DFT results

C54 TiSi2 in Fddd by DFT-PBEsol → mean atomic volume 13.8 A^3/atom [measured: volume = 14.14 Å³/atom (diffraction)]
(001) Pt surface, 13.7 Å film by DFT-PBEsol → average nearest-neighbor distance ⟨dNN⟩ 2.747 Å, geometric slab thickness excluding atomic radii 11.63 Å, closest atom–atom distance 2.731 Å
VIr, film, in (110) orientation,, about 8 Å thick, with Pt for the outermost Ir by DFT-PBE → work function 4.76 eV
Sc₂O₂S in P6₃/mmc, no. 194, neutral V_O center, 30-atom cell, from the pure elements by optB88-vdW (remark: doubtful: it includes the strain energy of another functional's geometry) → formation energy 6.30 eV
BiNaTe₂ in R-3m, no. 166 by DFT-PBE → a 4.505 Å, length of lattice vector c 22.91 Å, density ρ 6.028 g/cm^3, average nearest-neighbor distance ⟨dNN⟩ 3.198 Å, closest atom–atom distance 3.168 Å
(110) half-Heusler PdScSb surface, 8.9 Å film by DFT-PBEsol → average nearest-neighbor distance ⟨dNN⟩ 2.644 Å, geometric slab thickness excluding atomic radii 6.943 Å, closest atom–atom distance 2.553 Å
TiHfSr₂O₆ in I4/m, no. 87, Bi_Ti center, 1 in 4 by LDA+U (remark: doubtful) → total spin moment per cell 0.073 μB, largest on-site spin moment 0.015 μB
Fe4HfMnO8 in F-43m by DFT-PBE (remark: not the ground state; doubtful) → average nearest-neighbor distance around Mn (CN = 4) 1.994 Å
Sc₈AlYN₁₀ in Cmmm, no. 65 by PET-OMat-S (machine-learned potential) → mean atomic volume 11.6 A^3/atom
Zn₃Mg₂S₃Se₂ in R3m, no. 160 by SevenNet-0 (machine-learned potential) → ΔEf -0.98 eV/atom
Ga₄TeSe₂S in P2/m, no. 10, atomically thin sheet, 2 layers by PBE0@PBE → theoretical energy band gap 2.75 eV
V₃GeN in Cmcm, no. 63 by PET-OMAD-S (machine-learned potential) → mean atomic volume 11.5 A^3/atom